formula & symmetry & case & theory & remark & result & lab value \\
\hline
LuAl3O6 & R3 & +1.5% biaxial strain in the (11-20) plane & PBE & - & volume 10.1 Å³/atom & - \\
SnMoSe₂S₂ & P3m1, No. 156 & - & PBE+D3(BJ) & - & volume 20.8 Å³/atom & - \\
Ta₃Al₅ & Pmmm, No. 47 & biaxially strained by +2.4% in the (010) plane, cell otherwise fixed & r2SCAN & - & density of electronic states g(E) within roughly 0.2 eV on either side of the Fermi level 0.452 states/eV per atom; E_strained − E_unstrained 19.35 meV/atom; mean biaxial stress (tension positive) 7.608 GPa & - \\
rock-salt CaTe & Fm-3m & -1% uniaxial strain along [001] & GW (G0W0 from PBE) & doubtful: the result may have an error that comes from the set-up or the analysis & theoretical band gap 2.69 eV & unstrained CaTe (Fm-3m): optical gap = 4.1 eV \\
Ag₂CuAl & P3m1, No. 156 & uniaxial strain ε = +1.6% along [112̄0] & SCAN & - & density of electronic states g(E) within roughly 0.2 eV on either side of the Fermi level 0.199 states/eV per atom & - \\
Al₂O₃ & R3m, No. 160 & uniaxial strain ε = +1.5% along [112̄0] & PBE & - & E_strained − E_unstrained 1.429 meV/atom; stress along the uniaxial loading direction (positive for tension) 3.420 GPa & - \\
ordered Ga₀.₂Al₀.₈Sb & Imm2, No. 44 & +1.5% biaxial strain parallel to (100) & PBEsol & - & largest Ga–ligand distance in the first coordination shell 2.678 Å; (100) out-of-plane strain -0.899 % & - \\
LiFe₆Ga₄ & R3̄m, No. 166 & - & MACE-MPA-0 (machine-learned potential) & - & C44 37.77 GPa; Poisson's ratio (Voigt–Reuss–Hill average) 0.306; aggregate compressional wave velocity V_P 5.051 km/s; isotropic aggregate V_S 2.668 km/s; θ_D from elastic constants 374.1 K & - \\